Calculated properties

hybrid DFT (HSE06) gives Ni3CuN (Pm-3m) a calculated band gap of 0.00 eV. In the lab, it shows a band gap of 0 eV (perovskite, a metal, no gap).

hybrid DFT (HSE06) predicts that orthorhombic zinc monoarsenide (uniaxial [010] strain of -0.8%) has a calculated band gap of 0.93 eV. Measurements on unstrained ZnAs (Pbca) find a band gap of 0.9 eV (diffuse reflectance).

hybrid DFT (HSE06) gives MgYIr2Ga2 (P-3m1) (-2% biaxial strain in the (0001) plane) a calculated band gap of 0.00 eV.

hybrid DFT (HSE06) gives triclinic Ag3 Au3 Fr2 S4 (#2) a calculated band gap of 2.46 eV.